Computed values

Q: What does PBE give for a SnGeSSe(110) slab (space group Pmc2₁) (8.8 Å slab)?
A: The E_vac − E_CBM is 3.83 eV.

Task: estimate the rev-vdW-DF2 result for a sheet of NbW3S8 (space group Cm) (2 layers).
Answer: energy of cleavage 0.45 J m-2

Q: What does rev-vdW-DF2 give for GaFeCl₆ (space group R3) (remark: doubtful: the run may have ended in a false, metastable or unconverged electronic or spin state)?
A: The net magnetic moment μ is 0.12 μ_B/atom.

Q: What does r2SCAN give for a Cd₂EuAs₂(0001) slab (space group P3̄m1) (21.3 Å slab) (remark: doubtful: it includes the strain energy of another functional's geometry)?
A: The specific surface energy is 0.52 J m-2.

Task: estimate the AM05 result for a ZnMgO₂(112̄0) slab (space group R3m) (4.8 Å slab) (remark: doubtful: it includes the strain energy of another functional's geometry).
Answer: specific surface energy 1.38 J m-2

Task: estimate the PBEsol result for Lu₂LaCs₃S₆ (space group C2/m).
Answer: mean bond length at the Lu site for 6-fold coordination 2.708 Å and mean bond length at the La site for 6-fold coordination 2.863 Å

Q: What does PBEsol give for the neutral N vacancy in MoTaN₂ (space group P3̄m1) (supercell size: 36 atoms)?
A: The mean radial displacement of the defect's first coordination shell (positive outward) is 0.016 Å and the greatest distance moved by any host atom is 0.019 Å.

Task: estimate the PBEsol result for the (110) surface of B2 NiMn (space group Pm-3m) (8.1 Å film).
Answer: workfunction 4.69 eV

Q: What does PBE+D3(BJ) give for Lu substituting for Zr in HfZrTiSe6 (space group P3m1) (1 in 4)?
A: The lattice parameter a is 3.663 Å, the unit-cell parameter c is 17.88 Å, the average bond length at the dopant site (6 nearest neighbors) is 2.725 Å and the relative change in volume per atom is 0.568 %.

Task: estimate the r2SCAN result for the neutral Zr vacancy in cubic zirconium(III) nitride (supercell size: 32 atoms).
Answer: mean radial displacement of the defect's first coordination shell (positive outward) 0.072 Å and greatest distance moved by any host atom 0.072 Å

Q: What does WC give for AlSc₃Ga₄O₁₂ (space group P1) (remark: doubtful: it includes the strain energy of another functional's geometry)?
A: The formation enthalpy is -2.77 eV/atom.

Q: What does PBE give for fluorite-type lutetium dihydride (space group Fm3̄m)?
A: The electronic density of states near the Fermi level (within about 0.2 eV) is 0.195 states/eV per atom and the mean carrier speed at the Fermi energy is 7.169 10⁵ m/s.

Q: What does LDA give for the (10-11) surface of PtCu4 (space group R-3m) (4.5 Å film)?
A: The calculated band gap is 0.00 eV.

Q: What does LDA give for a ZnCdSeTe(112̄0) slab (space group R3m) (8.4 Å slab)?
A: The IP is 5.57 eV.

Task: estimate the PBE result for PbGe₂Si₃C₃Sn₃ (space group Cm) (remark: doubtful: the cell and its end members may not have kept one structure).
Answer: alloy formation enthalpy from the Cm parent compounds GeSiCSn and PbSiCSn 36.97 meV per atom

Q: What does r2SCAN give for corundum-type diindium trioxide (space group R3̄c)?
A: The lattice parameter a is 5.519 Å, the unit-cell parameter c is 14.59 Å, the ρ is 7.189 g/cm³, the mean nearest-neighbor separation is 2.134 Å and the minimum atomic pair distance r_min is 2.134 Å.
Experimentally, In2O3 (R-3c) has a = 5.487, c = 14.51 Å (diffraction) and a density of 7.3115 g/cm³ (α, corundum).

Task: estimate the r2SCAN result for a hexagonal close-packed palladium(0001) slab (4.6 Å slab).
Answer: electronic density of states near the Fermi level (within about 0.2 eV) 1.979 states/eV per atom

Q: What does PBEsol give for a (110) film of NiPd (approximately 9 Å thick, {100} in cubic notation, with copper replacing the outermost palladium)?
A: The calculated band gap is 0.00 eV.

Task: estimate the PBE result for a Ru₂TaTi(110) slab (space group Fm3̄m) (6.6 Å slab).
Answer: mean nearest-neighbor separation 2.648 Å, film thickness t from the outermost nuclear positions 4.562 Å and minimum atomic pair distance r_min 2.580 Å

Q: What does GW (G0W0 from PBE) give for GaAlIn₂P₃As (space group Cm)?
A: The calculated band gap is 1.55 eV.

Q: What does PBE give for the (10-10) surface of AlInO3 (space group P63/mmc) (8.5 Å film)?
A: The calculated minimum vertical band gap is 1.419 eV.

Task: estimate the PBE0@PBE result for vacancy-ordered double perovskite cesium hexaiodotellurate(IV).
Answer: calculated minimum vertical band gap 2.913 eV

Q: What does WC give for an Al₂CTe(112̄0) slab (space group R3m) (9.1 Å slab)?
A: The calculated band gap is 0.40 eV.

Q: What does HSE06 give for a sheet of Pt₃SeS₅ (remark: doubtful)?
A: The E_vac − E_CBM is 4.40 eV.